With PBE0, we obtain for monoclinic Cu2NiSiO4 [P2/m, No. 10] (+0.8% uniaxial strain parallel to [001]) a volume of 10 Å³ per atom.

With LDA, we obtain for CdZn2Te3 [Cc] a hole mass (harmonic mean over directions) of 0.143 m_e.

With HISS, we obtain for cubic CuAl [Pm-3m, No. 221] a density of states within about 0.4 eV of the Fermi level of 0.270 states/eV per atom and a highest zone-centre vibration of the computed cell of 316.7 cm⁻¹.

Calculations on tetrarooseveltite (BiAsO4) with SCAN+rVV10 yield a volume of 13 Å³ per atom. In the lab, it shows a volume of 12.58 Å³/atom (diffraction).

Calculations on trigonal YHf2N3 [P-3m1, No. 164] (+2% uniaxial strain parallel to [0001]) with mBEEF yield a volume of 12 Å³ per atom.

With r²SCAN, we obtain for tetragonal Ca2SeTe [P4/mmm, No. 123] an energy of formation of -2.1 eV per atom.

With MS0, we obtain for ellisite (Tl3AsS3) a volume of 28 Å³ per atom. Experimentally, it has a volume of 26.41 Å³/atom (diffraction).

With PBEsol+D3, we obtain for tetragonal Na2BaSrAs2 [P-4m2, No. 115] (remark: without LO-TO splitting) a top optical phonon of 176 cm⁻¹.

With r²SCAN, we obtain for tetragonal InAlPBi [P-4m2, No. 115] a volume of 29 Å³ per atom.

Calculations on trigonal CsNaAsH [P3m1, No. 156] with LDA yield an energy of formation of -0.5 eV per atom.

Calculations on Zr6In2N [Fm-3m] with WC yield a volume of 20 Å³ per atom.

With N12, we obtain for monoclinic Cu2SnS3 (remark: doubtful: the gap is so narrow that the bands may be crossed or inverted) a theoretical smallest direct gap of 0.069 eV.

Calculations on MnFe7 [Fm-3m] with PBEsol+DMFT yield a largest lasting moment of a d shell in the paramagnet of 2.901 μB and a largest instantaneous moment of a d shell of 3.296 μB.

Calculations on rhombohedral CaScS2 [R-3m, No. 166] with SCAN yield a density of states within about 0.2 eV of the Fermi level of 0.421 states/eV per atom and a mean Fermi velocity of 5.122 10⁵ m/s.

Calculations on monoclinic Ga2Al3As5 [Cm, No. 8] with GGA-PBEsol yield a lattice constant a of 13.29 Å, a lattice constant b of 4.011 Å, a lattice constant c of 9.818 Å, a density of 4.338 g/cm³, a mean distance to the nearest neighbour of 2.453 Å and a β of the conventional cell of 119.5 °.

With r²SCAN+D4, we obtain for Zn2GaPN4 [I-4] a lowest optical phonon at the zone centre (negative if imaginary) of 175.6 cm⁻¹, a mean electronic relative permittivity of 5.103, a long-wavelength refractive index (mean over directions) of 2.259 and a birefringence (extraordinary less ordinary index) of -0.013.